DFT results

When a neutral Pt vacancy defect in L10 NiPt (P4/mmm, no. 123) (32-atom host supercell) is calculated with DFT-PBE, the mean outward displacement of first-shell atoms from the defect site is -0.057 angstrom and the maximum host-atom displacement is 0.065 angstrom.
When a two-dimensional crystal of InTe (P-6m2, no. 187) (1L nanosheet) is calculated with DFT-PBEsol, the calculated minimum direct band gap is 1.558 eV. Experimentally, InTe (P63/mmc) has a band gap of 2.1 eV (film, 1 layer, scanning tunnelling spectroscopy).
We ran DFT-PBE on the (110) surface of CuBS2 (I-42d) (5.3 Å film) and found that its EA is 4.39 eV.
When a two-dimensional crystal of SnGeS2 (Pmc21, no. 26) (2-layer) is calculated with rev-vdW-DF2, the cleavage energy E_cl is 0.57 J m⁻².
When the (10-10) surface plane of alpha-NaS (P-62m, no. 189) (film thickness 4.4 Å) is calculated with DFT-PBE, the EA is 2.43 eV.
We ran rev-vdW-DF2 on Au (Fm-3m, no. 225) and found that its calculated energy band gap is 0.00 eV. In experiments on it, the band gap is 0 eV (a metal, no gap).
When the (10-10) surface plane of Mo2N (P63/mmc, no. 194) (film thickness 9.9 Å) is calculated with DFT-PBE, the average nearest-neighbor distance is 2.134 angstrom, the film thickness (nucleus to nucleus) is 7.980 angstrom and the minimum distance between any two atoms is 2.081 angstrom.
We ran DFT-PBE on the (11-20) surface plane of LiBC (P63/mmc, no. 194) (film thickness 5.5 Å) and found that its average nearest-neighbor distance is 1.707 angstrom, its film thickness (nucleus to nucleus) is 4.880 angstrom and its minimum distance between any two atoms is 1.405 angstrom.